Computed values

Crystal  Symmetry  Theory  Calculated bandgap [eV]  expt.
CsS₂Y  P6₃/mmc  HSE06  3.1  -
Li₂O₆SiTe  P-31c  HSE06  5.4  -
Ba₄GaTe₅  C2/m  HSE06  2.1  -
ClRhS  P6₃mc  HSE06  2.4  -
BiLa₃S₆  Pmn2₁  HSE06  1.8  -
B₂Be₅F₁₆  C2  DD-r²SCANH  15.1  -
CuPdS₄  P2/m  r²SCAN+rVV10  0.0  -
U2O5  C2/m  r²SCAN+U  1.5  -
LiS₂Sn  R-3m  PBE  0.0  -
NaCdBr3  R-3  r²SCAN+rVV10  3.6  -
BaLaPS  P4/nmm  HSE06  0.6  -
Cs₂P₃  Fmmm  HSE06  1.4  -
HgLi₂Se₄Sn  I-42m  HSE06  1.8  HgLi2Se4Sn (Pmn21): band gap = 1.93 eV (single crystal)
AgCaCuO₄  C2/c  r²SCAN  1.1  -
F₆InSc  I4/m  r²SCAN0  9.8  -
CuNaTe  P4/nmm  HSE06  1.7  -
P₃ScZn₃  R3m  HSE06  0.6  -
Cu₃I₆In  P31m  r²SCAN+rVV10  0.0  -
C₃CuLi₂N₃  R3m  r²SCAN  1.9  -
Cl₃Sc₂  Pbam  HSE06  1.1  -
rock-salt NaBr  Fm-3m  r²SCAN  5.0  band gap = 7.7 eV (single crystal)
AuNa₂RbS₂  C2/c  HSE06  3.3  -
LiGaSe2  I-42d  HSE06  3.2  band gap = 3.4 eV (powder, optical band gap)
K₂O₄Sr  I-42d  r²SCAN  3.0  -